orthorhombic ordered PtGe$_{0.5}$Si$_{0.5}$ (Pmc2$_1$) (under uniaxial strain of +1.5% in the [010] direction) was studied in MACE-MPA-0 (machine-learned potential), where its mean atomic volume equals 16.0 A^3/atom.

In the lab, HfO2 (P21/c) shows a volume of 11.53 Å³/atom (diffraction). Within PET-MAD-S 1.6 (machine-learned potential), tetragonal HfO$_2$ (P4$_2$/nmc) is found to have a mean atomic volume of 11.1 A^3/atom.

In the lab, unstrained CaZn2P2 (P-3m1) shows a volume of 19.31 Å³/atom (diffraction). Within PET-MAD-S 1.6+D3(BJ) (machine-learned potential), CaZn2P2 (P-3m1) (-2% uniaxial strain along [0001]) is found to have a mean atomic volume of 18.4 A^3/atom.

In the lab, WO3 (P4/ncc) shows a volume of 13.74 Å³/atom (diffraction). Within PBEsol, tetragonal WO$_3$ (P4/ncc) is found to have a mean atomic volume of 13.5 A^3/atom.

hexagonal Ti$_6$GaPb (P$\bar{6}$m2) (under uniaxial strain of +3% in the [11$\bar{2}$0] direction) was studied in PET-OMat-S (machine-learned potential), where its mean atomic volume equals 17.6 A^3/atom.

As measured, CdS (F-43m) has a volume of 24.81 Å³/atom (diffraction). Within PBEsol, rock-salt CdS is found to have a mean atomic volume of 19.6 A^3/atom.

Within PBE, tetragonal ordered Nb$_{0.5}$Ta$_{0.5}$ (P4/mmm) is found to have a mean atomic volume of 18.6 A^3/atom.

Experiment gives unstrained Re3B (Cmcm) a volume of 12.21 Å³/atom (diffraction). orthorhombic Re$_3$B (Cmcm) (under uniaxial strain of -2.4% in the [100] direction) was studied in PBE, where its mean atomic volume equals 12.4 A^3/atom.

orthorhombic Ti$_3$W$_3$Ir$_2$ (Pmm2) ((001) in-plane biaxial strain of -1.2%) was studied in MACE-MPA-0 (machine-learned potential), where its mean atomic volume equals 15.2 A^3/atom.

rhombohedral PbSiC$_2$ (R3m) was studied in PBE, where its mean atomic volume equals 14.4 A^3/atom.

Within PBEsol, rhombohedral KYO$_2$ (R$\bar{3}$m) is found to have a mean atomic volume of 15.7 A^3/atom.

orthorhombic Ag$_4$AlVO$_6$ (F222) (under uniaxial strain of +1% in the [010] direction) was studied in PBE, where its mean atomic volume equals 12.5 A^3/atom.